Q: What does DFT-r2SCAN give for hexagonal SrCa11 [P6/mmm, #191]?
A: The cell volume per atom is 44.6 Å³/atom.

Task: estimate the DFT-r2SCAN result for monoclinic BaPt3Ge2 [C2/m, #12].
Answer: cell volume per atom 20.2 Å³/atom

Q: What does DFT-r2SCAN give for NbO(PO4) [Pnma]?
A: The cell volume per atom is 13.1 Å³/atom.
When NbO(PO4) (Pnma) is measured, the volume is 14.25 Å³/atom (diffraction).

Task: estimate the DFT-r2SCAN result for Pd4Sn3Si [Pm].
Answer: cell volume per atom 18.4 Å³/atom

Task: estimate the r²SCAN+rVV10 result for monoclinic C12H24Br2CaN6O7 [C2, #5].
Answer: cell volume per atom 9.9 Å³/atom

Q: What does r²SCAN+rVV10 give for monoclinic C8H16Br2S2Se [C2/c, #15]?
A: The cell volume per atom is 10.8 Å³/atom.

Q: What does DFT-r2SCAN give for tetragonal NbPd7 [I4/mmm, #139]?
A: The cell volume per atom is 15.1 Å³/atom.

Q: What does DFT-r2SCAN give for La3BeInS7 [P63]?
A: The cell volume per atom is 23.3 Å³/atom.

Q: What does DFT-r2SCAN give for tetragonal CeIrGaH [P4/nmm, #129]?
A: The cell volume per atom is 16.3 Å³/atom.

Task: estimate the DFT-r2SCAN result for orthorhombic Co2Ni3 [Fdd2, #43].
Answer: cell volume per atom 10.7 Å³/atom

Q: What does r²SCAN+rVV10 give for orthorhombic La2CuGaSe5 [Cmc21, #36]?
A: The cell volume per atom is 24.3 Å³/atom.

Q: What does DFT-r2SCAN give for Ir4Au2B3 [Amm2]?
A: The cell volume per atom is 12.6 Å³/atom.